First-principles data

PBE predicts that tetragonal CoNiSn4 (space group #129) has an E_form of -0.1 eV atom⁻¹.

Tersoff (force field) gives trigonal ordered Ge0.625Si0.375 (space group #156) (under 1 GPa) a volume of 21 Å^3/atom.

PBEsol predicts that CeO (space group Fm-3m) has a volume of 15 Å^3/atom.

PBE predicts that InGa2Al3P6 (space group Pm) (+1.5% biaxial strain in the (010) plane) (remark: doubtful) has a conduction-band effective mass of 0.40 m_0.

LDA gives spinel CuGa2O4 (space group Fd-3m) a total magnetic moment per atom of 0.1 μ_B/atom.

r²SCAN predicts that rhombohedral TiWZrC2 (space group #160) has a calculated band gap of 0.0 eV.

r²SCAN predicts that LiZrPt2 (space group Fm-3m) (at 2 GPa) has a density of states N(E) averaged over approximately EF ± 0.2 eV of 0.437 states/eV per atom and a mean magnitude of the group velocity on the Fermi surface of 8.162 10⁵ m/s.

PBE predicts that SrHfAu8Sb4 (space group C2/m) has a mass per unit volume of 12.27 g/cc, an average nearest-neighbor distance of 2.822 Å, a lattice constant a of 15.14 Å, a b lattice parameter of 5.375 Å, a lattice parameter c of 7.747 Å and a β (conventional cell) of 90.02 °.

PBE+D3(BJ) gives TiSn3S4Se4 (space group P3m1) (+1.5% biaxial strain in the (0001) plane) a relative change in the (0001) interplanar spacing of -1.244 %.

GFN1-xTB (tight binding) predicts that rhombohedral ordered AlP0.5As0.5 (space group #160) (at the lattice parameters of Ga2PAs) has a bulk modulus B of 46 GPa.

r²SCAN gives orthorhombic Cd3MnTe4 (space group #25) a volume of 34 Å^3/atom.

PBE gives trigonal TiSiC2 (space group #156) a volume of 12 Å^3/atom.

PBE predicts that Pt2CuAl6 (space group I4/mmm) (+0.75% biaxial strain in the (001) plane) (remark: without LO-TO splitting) has a highest optical phonon frequency at Γ of 294 1/cm.

PBE predicts that tetragonal ordered ZnSe0.8Te0.2 (space group #119) (+2% (100) biaxial strain) has a strain energy of 6.023 meV per atom and an average in-plane stress (tensile positive) of 2.008 GPa.

PBE predicts that tetragonal TaMoC2 (space group #123) has a bulk modulus B of 333 GPa.

PET-OMAD-S (machine-learned potential) gives ScGaN2 (space group P4/mmm) an elastic stiffness c44 of 160.8 GPa.

rev-vdW-DF2 gives trigonal Ca3SnI8 (space group #156) (-1% (0001) biaxial strain) (remark: doubtful) a hole effective mass (harmonic mean over directions) of 2.150 m_0.

PBE predicts that rhombohedral NaGdSSe (space group #160) has a total magnetic moment per atom of 1.8 μ_B/atom.

PBE+U gives Co2GaO3F (space group Pnma) a lattice constant a of 10.43 Å, a b lattice parameter of 3.254 Å and a lattice parameter c of 9.796 Å.

PBE predicts that YCo9Si2 (space group I41/amd) has a lattice constant a of 9.645 Å and a lattice parameter c of 6.269 Å.

HSE06 predicts that hexagonal Zr6MnTe2 (space group #189) (+3% (10-10) biaxial strain) has a calculated band gap of 0.0 eV.

MACE-MPA-0 (machine-learned potential) gives monoclinic In5GaAs6 (space group #8) (+1.2% (001) biaxial strain) a volume of 29 Å^3/atom.

PBE predicts that body-centered cubic Li (relaxed from I-43d) has a density of states N(E) averaged over approximately EF ± 0.4 eV of 0.474 states/eV per atom.

PBE predicts that Co (space group Fm-3m) has a total magnetic moment per atom of 1.7 μ_B/atom. Experiment gives it a net moment of 1.75 μB/atom (extrapolated to 0 K, by extrapolation from cubic alloys).

LDA gives cubic ordered InSb0.75P0.25 (space group #215) a GH of 23.32 GPa, an aggregate Young's modulus Y (VRH) of 60.73 GPa, an elastic stiffness c11 of 72.57 GPa, an elastic stiffness c12 of 40.48 GPa, an elastic stiffness c44 of 29.96 GPa and a Voigt-Reuss-Hill Poisson ratio ν_VRH of 0.302.

MACE-MPA-0 (machine-learned potential) predicts that CoAgCu2 (space group Cmmm) (remark: without LO-TO splitting) has a highest optical phonon frequency at Γ of 231 1/cm.

optB88-vdW gives rhombohedral YLu2ScO6 (space group #146) a calculated band gap of 4.1 eV.

MACE-MPA-0 (machine-learned potential) predicts that monoclinic Li2ScBiS4 (space group #12) has an E_form of -1.3 eV atom⁻¹.

LDA predicts that Ge3N4 (space group P31c) (+4.5% biaxial strain in the (0001) plane) has a lattice constant a of 8.570 Å, a lattice parameter c of 5.767 Å, a mass per unit volume of 4.960 g/cc, an average nearest-neighbor distance of 1.859 Å, a d_min(Ge–first shell) of 1.849 Å and a first-shell Ge bond distance (max.) of 1.898 Å. Experiment gives unstrained Ge3N4 (P31c) a = 8.202, c = 5.941 Å (powder). Experiment gives unstrained Ge3N4 (α, P31c) a density of 5.25 g/cm³.

PBEsol gives TiMo5 (space group P4/mmm) (-1% uniaxial strain along [100]) a calculated band gap of 0.0 eV.

PBEsol predicts that monoclinic LiAgF2 (space group #8) (uniaxial [100] strain of -1.6%) has a lattice constant a of 10.40 Å, a b lattice parameter of 2.860 Å, a lattice parameter c of 10.10 Å, a mass per unit volume of 5.535 g/cc, an average nearest-neighbor distance of 2.043 Å and a d_min(F–first shell) of 1.903 Å.

PBEsol gives tetragonal ordered Ga0.5Al0.5As (space group #115) (-3% (001) biaxial strain) a lattice constant a of 3.895 Å, a lattice parameter c of 11.63 Å, a mass per unit volume of 4.639 g/cc, an average nearest-neighbor distance of 2.429 Å, a d_min(Al–first shell) of 2.433 Å and a first-shell Al bond distance (max.) of 2.435 Å.